Simulation summary

Compound; Space group; Case; Theory; Atomic volume [Å3/atom]; measured
tetragonal Al2TeSe4; I4/m, no. 87; +2% equibiaxial strain in (001); PET-MAD-S 1.6 (machine-learned potential); 27.9; -
tetragonal Ta3Cr; P4/mmm, no. 123; +1% equibiaxial strain in (100); r²SCAN+SOC; 16.5; -
cubic Mg2LaAg; F-43m, no. 216; -; DFT-PBEsol; 23.6; -
orthorhombic CaCdCu4O6; Pmm2, no. 25; -1.5% equibiaxial strain in (100); PET-OMAD-S (machine-learned potential); 11.7; -
trigonal ZrSnPt3Se10; P3m1, no. 156; at p = 1.5 GPa; r²SCAN+D3(BJ); 21.9; -
trigonal PdAuNiSn2; P3m1, no. 156; -; MS1; 18.0; -
trigonal Sn2GeSi5; P3m1, no. 156; -; DFT-HSE06; 23.8; -
tetragonal PrSF; P4/nmm, no. 129; -; SevenNet-l3i5 (machine-learned potential); 18.6; volume = 18.06 Å³/atom (diffraction)
tetragonal RuRhPt4Al6; I4/mmm, no. 139; -; PET-OMat-S (machine-learned potential); 14.4; -
cubic HfZn3; Pm-3m, no. 221; -; DFT-PBEsol; 15.7; -
trigonal PdNi2InSb; P3m1, no. 156; at p = 10 GPa; HSE12; 15.2; -
coloradoite (mercuric telluride); -; +1.2% equibiaxial strain in (001); LAK; 38.2; unstrained HgTe (F-43m): volume = 34.01 Å³/atom (diffraction)